We ran DFT-r2SCAN on η2-AlCu (C2/m) (+3% uniaxial strain along [001]) and found that its distance from aluminum to the furthest atom in its first coordination sphere is 3.129 Å and its ⟨ε⊥⟩ is -0.656 %.
We ran DFT-PBEsol on InNbC2 (P63mc) (-4.5% biaxial strain in the (0001) plane) and found that its volume is 14.4 Å³/atom.
When InAuSb2 (C2/m) is calculated with AM05 (remark: doubtful), the avg. Fermi velocity vF is 8.765 10⁵ m/s.
When CuPt-ordered InGaP2 (+1.5% uniaxial strain along [0001], other dimensions held) is calculated with HSE06@PBE, the computed lowest direct bandgap is 1.358 eV. As measured, unstrained Ga0.5In0.5P (CuPt-ordered, R3m) has a band gap of 1.85 eV (298 K, ordered alloy, smallest gap observed).
We ran PET-OMat-S (machine-learned potential) on HfCrAlC (P63mc) and found that its single-crystal elastic constant C44 is 118.9 GPa, its Poisson's ratio (Hill) is 0.205, its longitudinal wave velocity of the polycrystalline aggregate is 5.913 km s⁻¹, its transverse wave speed cT in a polycrystalline solid is 3.603 km s⁻¹ and its Debye temperature ΘD from the average sound velocity is 492.9 K.
When TaNb3P4 (C2) (-2% uniaxial strain along [100]) is calculated with DFT-PBEsol, the distance from phosphorus to the furthest atom in its first coordination sphere is 2.531 Å and the ⟨ε⊥⟩ is 0.514 %.
We ran PET-OMAD-S (machine-learned potential) on L12 Pt3Sn and found that its volume is 16.0 Å³/atom. Experimentally, it has a volume of 16.00 Å³/atom (diffraction).
We ran PET-OMat-S (machine-learned potential) on Ti2Ru3Al3 (P-4m2) (-0.8% biaxial strain in the (100) plane) and found that its volume is 14.6 Å³/atom.
We ran DFT-r2SCAN on Sc2Ge2Te5 (P-3m1) (-0.8% biaxial strain in the (10-10) plane) and found that its computed lowest direct bandgap is 0.668 eV.
We ran PET-OMAD-S (machine-learned potential) on Sn5Si9 (R3m) and found that its bulk modulus K is 62 GPa.
When yttrium monoaluminate (YAlO3) (R32) (+2% biaxial strain in the (0001) plane) is calculated with GW (G₀W₀@PBE), the computed VBM–CBM gap is 5.60 eV.
When InAlN2 (P4/mmm) is calculated with HSE06@PBE, the computed VBM–CBM gap is 2.37 eV. Measurements on Al0.5In0.5N (alloy, wurtzite, P63mc) find an optical gap of 2.56 eV (film, sputtered on sapphire, degenerate n-type 10^20-10^21 cm-3, Burstein-Moss shifted).